Calculated properties

Q: What does r2SCAN meta-GGA give for HfNiAu in P-6m2?
A: The r.m.s. velocity on the Fermi surface is 4.83 10⁵ m/s, the plasma frequency ωp along a is 5.65 eV, the unscreened plasma frequency along b is 5.65 eV and the ωp (E ∥ c) is 4.65 eV.

Task: estimate the HSE06+D3 result for ZrI2 in R3m.
Answer: volume 28.4 Å³ per atom
Measurements on ZrI2 (P21/m) find a volume of 31.61 Å³/atom (diffraction).

Task: estimate the r2SCAN meta-GGA result for the (010) Sc₂HfSe₄ surface in No. 65.
Answer: work function 4.08 eV

Q: What does r2SCAN meta-GGA give for BiZrO₄ in No. 13?
A: The shear modulus μ is 54 GPa and the Young's modulus of elasticity is 144 GPa.

Task: estimate the r²SCAN+U result for NaMgVO₄ in No. 63.
Answer: shear modulus μ 48 GPa and Young's modulus of elasticity 123 GPa

Q: What does r2SCAN meta-GGA give for AgBiTe2 in R-3m?
A: The density ρ is 8.01 g cm⁻³, the energy relative to the most stable decomposition products is 26 meV per atom and the cohesive energy is 2.61 eV/atom.
As measured, AgBiTe2 (room-temperature phase, hexagonal) has a density of 8.3 g/cm³ (298 K, not thermodynamically stable, X-ray).

Q: What does r²SCAN, harmonic give for pyrochlore cadmium pyrotantalate (element: Cd)?
A: The single-axis r.m.s. atomic displacement √⟨u²⟩ of Cd at T = 298 K (r2SCAN meta-GGA) is 0.110 Å.

Task: estimate the MPB, on r²SCAN with the gap of HSE06 result for Sr₂BiTaO₆ in No. 12 (gap: HSE06, wavelength: 1550, height: 310).
Answer: min. pitch of two adjacent waveguides operating at 1550 nm 2067 nm

Q: What does r²SCAN+U give for the (10-17) surface of geikielite (MgTiO3) in R-3?
A: The E_surf is 1.20 J m⁻².

Q: What does r2SCAN meta-GGA give for CuIn₃P₂S₂ in No. 115?
A: The electron-phonon coupling strength calculated with r2SCAN at a hole concentration of 0.1 per atom is 0.17, the logarithmic average frequency of the Eliashberg function α²F(ω) from r2SCAN with 0.1 doped holes per atom is 13.3 meV, the anisotropic Tc at a doping of 0.1 holes per atom (r2SCAN) is 0.0 K and the r2SCAN superconducting transition temperature at a doping of 0.1 holes per atom is 0.0 K.

Q: What does r²SCAN, from the optical spectrum give for FeSiB in Cmcm?
A: The free-carrier plasma frequency ωp is 5.51 eV.

Q: What does r²SCAN+rVV10 give for PbO₂ (plumbic oxide) in No. 62?
A: The volume is 13.1 Å³ per atom.
Measurements on PbO2 (P42/mnm) find a volume of 13.87 Å³/atom (diffraction).

Task: estimate the r2SCAN meta-GGA result for ZrTi₂O₆ in No. 1.
Answer: ΔEf -3.43 eV/atom

Task: estimate the r²SCANh result for Ba(SCN)Cl in No. 11.
Answer: calculated band-gap energy 5.22 eV

Q: What does r2SCAN meta-GGA give for CuAl3As2Se2 in P-4m2?
A: The calculated band-gap energy is 1.39 eV.

Task: estimate the r2SCAN meta-GGA result for the (100) surface of Hf4MoIr3 in I4/mmm.
Answer: E_surf 2.17 J m⁻²

Q: What does r²SCAN+rVV10 give for L12-ordered CoPt₃?
A: The ΔEf is -0.13 eV/atom.

Q: What does r²SCAN+rVV10 give for CuMn3Br8 in C2/m (remark: the magnetic order is undecided)?
A: The largest local moment is 4.45 Bohr magnetons, the volume magnetization μ0M is 0.22 T and the energy advantage of parallel spin alignment over the best alternative arrangement is -8 meV per magnetic atom.

Task: estimate the r²SCAN, intrinsic part, bands filled at 300 K result for Zn₂TlSb₂ in No. 108 (remark: two meshes differ by 43).
Answer: SHC for spin along the spin-current direction (r2SCAN) 64 ħ/e S/cm

Task: estimate the r2SCAN meta-GGA result for Y₃Sc₂Ge₃ in No. 193.
Answer: shear modulus μ 61 GPa and Young's modulus of elasticity 146 GPa

Task: estimate the r2SCAN meta-GGA result for the (10-11) PrHfSbO₆ surface in No. 149.
Answer: E_surf 1.11 J m⁻²

Q: What does r2SCAN meta-GGA give for Gd2Si2O7 in Pnma (remark: without LO-TO splitting)?
A: The highest phonon wavenumber at q = 0 (without LO–TO splitting) is 1040 1/cm.

Q: What does r2SCAN meta-GGA give for LiGd₂RuO₆ in No. 14?
A: The magnetization M is 0.00 Bohr magnetons per atom.

Q: What does r²SCAN+rVV10 give for Sn(SeO4)2 in C2/c?
A: The BTE-calculated LTC along the a axis at room temperature using r2SCAN is 2.24 W m⁻¹ K⁻¹, the κL along b at room temperature (r2SCAN, phonon BTE) is 1.21 W m⁻¹ K⁻¹, the r2SCAN BTE lattice thermal conductivity along c at room temperature is 3.58 W m⁻¹ K⁻¹, the Λ50 at room temperature (phonon BTE, r2SCAN) is 18.5 nm, the isotopically pure average lattice thermal conductivity at room temperature (r2SCAN, BTE) is 1.91 W m⁻¹ K⁻¹ and the Γ_4ph/Γ_total of heat-carrying phonons at room temperature (r2SCAN, BTE) is 17.5 %.

Q: What does r2SCAN meta-GGA give for ZrTa2C2 in Immm?
A: The density ρ is 11.36 g cm⁻³, the energy relative to the most stable decomposition products is 51 meV per atom, the cohesive energy is 8.10 eV/atom and the DOS at the Fermi level is 0.29 per eV per atom.

Task: estimate the r2SCAN meta-GGA result for BaHg₂Bi in No. 62.
Answer: r.m.s. velocity on the Fermi surface 4.75 10⁵ m/s

Q: What does r²SCAN+rVV10 give for the (100) surface of CsTeSe3 in P21/c?
A: The E_surf is 0.36 J m⁻².

Q: What does r2SCAN meta-GGA give for Sc₄S₃ in No. 65?
A: The clean-limit λL (r2SCAN, SOC-corrected where applicable) is 79 nm, the intrinsic coherence length ξ0 is 2585 nm, the r2SCAN λ⟨ω²⟩ with spin-orbit correction where applied is 220 meV² and the α²F-weighted log-average phonon energy from r2SCAN, including any correction for SOC is 20.9 meV.

Task: estimate the r²SCAN+rVV10 result for the (10-11) facet of SbCl₅ (antimony(V) chloride) in No. 194.
Answer: E_surf 0.09 J m⁻²

Q: What does Meep, on r²SCAN give for Fe₄Zn in No. 166?
A: The WGP ER (λ = 365 nm) is 31.2 dB and the wire grid polarizer transmission (365 nm) is 66 %.

Q: What does HSE06 hybrid DFT give for MgGaON in No. 29?
A: The calculated smallest direct gap is 3.44 eV.

Q: What does r2SCAN meta-GGA give for Mg2In2S5 in P-3m1?
A: The electronic dielectric permittivity εel (r2SCAN meta-GGA) is 5.26.